barium strontium oxide Ba₄Sr₁₅O₁₉ (P-1)
functional: r2SCAN meta-GGA
volume: 18.0 Å³/atom

NbRe47 (P-62m)
functional: r2SCAN meta-GGA
volume: 14.8 Å³/atom

praseodymium magnesium germanide PrMgGe (P4/nmm)
functional: r2SCAN meta-GGA
volume: 24.1 Å³/atom

WO3 (P6mm)
functional: r2SCAN meta-GGA
volume: 15.2 Å³/atom
experiment: WO3 (P21/c): volume = 13.24 Å³/atom (diffraction)

ScGeSbO₆ (P-31c)
functional: r2SCAN meta-GGA
volume: 11.1 Å³/atom

cristobalite-type PON (I2₁2₁2₁)
functional: r2SCAN meta-GGA
volume: 12.4 Å³/atom

intermetallic SrAgBi (P6₃/mmc)
functional: DFT (PBEsol)
volume: 29.0 Å³/atom
experiment: volume = 29.10 Å³/atom (diffraction)

thallium yttrium sulfide TlYS₂ (P6₃/mmc)
functional: r²SCAN+rVV10
volume: 25.7 Å³/atom